First-principles data

GaO3Sb (space group No. 8) by HSE06 => atomic volume 13 Å^3/atom
InB4N2As3 (space group R3m) by r²SCAN => atomic volume 13 Å^3/atom
AlPd2Pt2 (space group No. 139), +1% uniaxial strain along [100] by r²SCAN => atomic volume 15 Å^3/atom
Au3Ti (space group No. 59) by r²SCAN => atomic volume 17 Å^3/atom
GeO3Zn (space group No. 148) by r²SCAN => atomic volume 10 Å^3/atom
AlAs2GaPd10 (space group No. 139) by SevenNet-l3i5 (machine-learned potential) => atomic volume 16 Å^3/atom
Cr2N (space group No. 141) by PET-OMat-S (machine-learned potential) => atomic volume 10 Å^3/atom; vs observed: Cr2N (P-31m): volume = 9.97 Å³/atom (diffraction)
Al12NiPt (space group No. 2) by PBEsol => atomic volume 15 Å^3/atom
Be2Hg3S5 (space group No. 160), -2% uniaxial strain along [0001] by PBEsol => atomic volume 21 Å^3/atom
BiK2Mg2Sb (space group No. 119) by r²SCAN => atomic volume 33 Å^3/atom
C6H4F8N2O6 (space group P-1), +1.6% biaxial strain in the (100) plane by rVV10 => atomic volume 11 Å^3/atom; vs observed: unstrained C6H4F8N2O6 (P-1): volume = 11.69 Å³/atom (293 K, diffraction)
ClCrS (space group No. 156), at 2 GPa by rev-vdW-DF2 => atomic volume 18 Å^3/atom
Hf2S10Sn2Zr (space group No. 164) by r²SCAN+D3(BJ) => atomic volume 23 Å^3/atom
CoNiSi4 (space group No. 166) by PBEsol => atomic volume 13 Å^3/atom
AgAlInLiS4 (space group No. 82) by r²SCAN => atomic volume 22 Å^3/atom
Al7Ba2Ir2Tl (space group No. 10) by PBEsol => atomic volume 22 Å^3/atom
CH5NS2 (space group No. 7), at 4 GPa by r²SCAN+D3(BJ) => atomic volume 11 Å^3/atom
Cu2ZnSnSe4 (space group I-42m) by PET-OMat-S (machine-learned potential) => atomic volume 24 Å^3/atom; vs observed: volume = 22.93 Å³/atom (diffraction)
CdHg3Te7Zn3 (space group No. 160) by PET-MAD-S 1.6 (machine-learned potential) => atomic volume 32 Å^3/atom
Sb4TiZr3 (space group No. 156) by PBEsol => atomic volume 23 Å^3/atom
IrRu (space group No. 51) by PBEsol => atomic volume 14 Å^3/atom
Al3CuGe2In3 (space group No. 189) by MACE-MPA-0 (machine-learned potential) => atomic volume 20 Å^3/atom
MnPt2Zr (space group No. 47) by SevenNet-l3i5 (machine-learned potential) (remark: not the ground state) => atomic volume 16 Å^3/atom
InOPZn (space group No. 26) by r²SCAN => atomic volume 18 Å^3/atom
MnPtTe (space group No. 160) by PBEsol => atomic volume 20 Å^3/atom
double perovskite O6Sr2TaY, at 8 GPa by r²SCAN => atomic volume 13 Å^3/atom; vs observed: O6Sr2TaY (P21/c) at ambient pressure: volume = 14.04 Å³/atom (293 K, diffraction)
InGaBi2 (space group Ama2) by MACE-MPA-0 (machine-learned potential) => atomic volume 36 Å^3/atom
GeSeSnTe (space group No. 6), +1.5% biaxial strain in the (001) plane by rev-vdW-DF2 => atomic volume 28 Å^3/atom
Au2Ag2Ga (space group P4/mbm) by PBEsol => atomic volume 18 Å^3/atom
Pb5Se6Sn (space group No. 164), +1% biaxial strain in the (11-20) plane by r²SCAN => atomic volume 30 Å^3/atom
SrAg2SiTe4 (space group I222) by PET-MAD-S 1.6 (machine-learned potential) => atomic volume 31 Å^3/atom
C6H6N2O5 (space group No. 14), at 4 GPa by r²SCAN+rVV10 => atomic volume 8 Å^3/atom; vs observed: C6H6N2O5 (P21/c) at ambient pressure: volume = 10.14 Å³/atom (150 K, diffraction)